First-principles data

Q: What does DFT-PBEsol give for SrGaAlTe4 (P4/nbm)?
A: The volume per atom is 32 Å³/atom.

Q: What does DFT-r2SCAN give for BaPb2S3 (Immm)?
A: The volume per atom is 29 Å³/atom.

Task: estimate the DFT-r2SCAN result for In4AlAs4Sb (R3m).
Answer: volume per atom 29 Å³/atom

Q: What does DFT-r2SCAN give for B3AlP3As (Amm2)?
A: The volume per atom is 14 Å³/atom.

Q: What does mBEEF give for NaCl-type cadmium selenide?
A: The volume per atom is 23 Å³/atom.
Measurements on CdSe (P63mc) find a volume of 28.05 Å³/atom (diffraction).

Task: estimate the DFT-r2SCAN result for Mo2RuNi (P4/mmm).
Answer: volume per atom 14 Å³/atom

Q: What does r2SCAN+D3(BJ) give for CrB-type NbB (Cmcm) (-0.8% biaxial strain in the (001) plane)?
A: The volume per atom is 11 Å³/atom.
In the lab, unstrained NbB (Cmcm) shows a volume of 11.39 Å³/atom (diffraction).

Q: What does MACE-MPA-0 (machine-learned potential) give for NbTaW2Si2 (Fmm2)?
A: The volume per atom is 15 Å³/atom.

Q: What does r2SCAN+rVV10 give for MgScPtRh (F-43m)?
A: The volume per atom is 16 Å³/atom.

Q: What does MACE-MPA-0 (machine-learned potential) give for MnFe7N2 (I4/mmm)?
A: The volume per atom is 11 Å³/atom.

Task: estimate the DFT-r2SCAN result for Sn2HfGeN4 (Cm) (+2% strain applied along the [010] axis).
Answer: volume per atom 16 Å³/atom

Task: estimate the DFT-r2SCAN result for Sc3InO6 (P-3m1).
Answer: volume per atom 13 Å³/atom

Q: What does DFT-PBEsol give for Sr2NiCuSb2 (P-6m2) (-1.2% biaxial strain parallel to (0001))?
A: The volume per atom is 25 Å³/atom.

Task: estimate the HSE06+D3 result for ZrTiSnSe6 (P3m1) (+1% strain applied along the [0001] axis).
Answer: volume per atom 25 Å³/atom

Q: What does PET-OMAD-S (machine-learned potential) give for ordered InSb0.25P0.75 (Pm-3m)?
A: The volume per atom is 22 Å³/atom.

Q: What does r2SCAN+D3(BJ) give for Bi2O2Se (I4/mmm) (-1% uniaxial strain along [100])?
A: The volume per atom is 18 Å³/atom.
In experiments on unstrained Bi2O2Se (I4/mmm), the volume is 18.49 Å³/atom (diffraction).